Calculated properties

At the HSE06 hybrid DFT level, FeAlO3 [R-3] shows a calculated band gap of 3.49 eV. According to r2SCAN meta-GGA, LaCoGe3 [I4mm] has a calculated band gap of 0.00 eV. As measured, it has a band gap of 0 eV (a metal, no gap). At the HSE06+D3 level, GaTeCl [Pca21] shows a calculated band gap of 3.27 eV. At the r²SCANh level, Ga15RhSn8O40 [P1] shows a calculated band gap of 2.37 eV. At the r2SCAN meta-GGA level, La2Cu2Te3Se [P-1] shows a calculated band gap of 0.79 eV. At the GW (G0W0@r²SCAN) level, NaLi2Sb [Fm-3m] (start: r²SCAN) shows a calculated band gap of 1.80 eV. At the HSE06 hybrid DFT level, CdBeS2 [Pna2_1] shows a calculated band gap of 3.60 eV. According to r2SCAN meta-GGA, C3Bi2Se2 [C2/m] has a calculated band gap of 0.00 eV. At the HSE06 hybrid DFT level, delafossite copper(I) gallium oxide [R-3m] shows a calculated band gap of 2.42 eV. In the lab, CuGaO2 (R-3m) shows a band gap of 2.55 eV (powder, optical absorption). According to HSE06 hybrid DFT, GdY6HfSi8O28 [P1] has a calculated band gap of 1.20 eV. According to r²SCAN+rVV10, UO2Cl2·H2O [P2_1/m] has a calculated band gap of 2.45 eV. At the HSE06 hybrid DFT level, Sr4Ti2SnO10 [Cmce] shows a calculated band gap of 3.53 eV. At the HSE06 hybrid DFT level, MnV2Se3 [P-6m2] shows a calculated band gap of 2.17 eV. According to HSE06 hybrid DFT, BiScO4 [P2/c] has a calculated band gap of 2.62 eV. According to r2SCAN meta-GGA, MgPtSc8Te8 [R-3] has a calculated band gap of 0.00 eV. According to r2SCAN meta-GGA, CaMgMo6S8 [P1] has a calculated band gap of 1.50 eV.